{"compound": "PbZnNCl", "space_group": "P3m1", "method": "DFT-LDA", "formation energy [eV per atom]": -0.34}
{"compound": "tetragonal chromium(III) nitride", "space_group": "I4/mmm, #139", "system": "uniaxial [001] strain of +2%, laterally clamped", "experiment": "unstrained CrN (orthorhombic antiferromagnetic, Pnma): ordered moment = 2.36 μB (for Cr, neutron diffraction)", "method": "r2SCAN+rVV10", "largest spin moment on one atom [μB]": 2.570}
{"compound": "BiInSe3", "system": "sheet, +0.8% biaxial strain in its plane", "method": "HSE06@PBE", "calculated band gap [eV]": 1.61}
{"compound": "trigonal CsTlSnF6", "space_group": "P3m1, #156", "method": "DFT-LDA", "remark": "doubtful: it relaxed to a cell whose proportions differ from the given one's by over 8%", "calculated band gap [eV]": 4.71}
{"compound": "trigonal ordered Ge0.25Si0.75C", "space_group": "P3m1, #156", "system": "using the PbSi3C4 cell parameters", "method": "GFN1-xTB (tight binding)", "shear modulus (Hill average) [GPa]": 115.5, "Young's modulus (Hill average) [GPa]": 267.7, "elastic constant C11 [GPa]": 305.0, "elastic constant C12 [GPa]": 64.27, "elastic constant C13 [GPa]": 32.13}
{"compound": "tetragonal HfW2VN2", "space_group": "P4mm, #99", "system": "under 4 GPa", "method": "DFT-LDA", "calculated band gap [eV]": 0.00}
{"compound": "monoclinic AuAlCl4", "space_group": "C2/m, #12", "method": "PBE+D3(BJ)", "volume [Å³ per atom]": 23.1}
{"compound": "low quartz (silicon(IV) oxide)", "system": "(0001) plane strained biaxially by -0.5%", "experiment": "SiO2 (amorphous): electron mass = 0.5 m_e (film, tunnelling effective mass, thermally grown thin oxide, Fowler-Nordheim tunnelling)", "method": "LAK", "electron effective mass [electron masses]": 0.48}
{"compound": "AuAg3Sn4", "space_group": "Pmma", "method": "r2SCAN meta-GGA", "calculated band gap [eV]": 0.00}
{"compound": "orthorhombic In4B4As3P5", "space_group": "Pmm2, #25", "method": "PET-MAD-S 1.6 (machine-learned potential)", "shear modulus (Hill average) [GPa]": 50.34, "Young's modulus (Hill average) [GPa]": 128.0, "Poisson's ratio (Hill average)": 0.272, "Vickers hardness (empirical estimate) [GPa]": 7.601, "longitudinal speed of sound in a polycrystal [km/s]": 5.723, "transverse speed of sound in a polycrystal [km/s]": 3.204}
{"compound": "PtS2", "space_group": "P-3m1", "system": "-0.8% uniaxial strain along [1-100]", "method": "DFT-LDA", "lowest optical phonon at the zone centre (negative if imaginary) [cm⁻¹]": 297.0}
{"compound": "8H-zinc monosulfide", "experiment": "ZnS (F-43m): highest zone-centre phonon = 277 cm⁻¹ (Raman scattering at room temperature)", "method": "r2SCAN meta-GGA", "remark": "without LO-TO splitting", "highest zone-center phonon [cm⁻¹]": 342}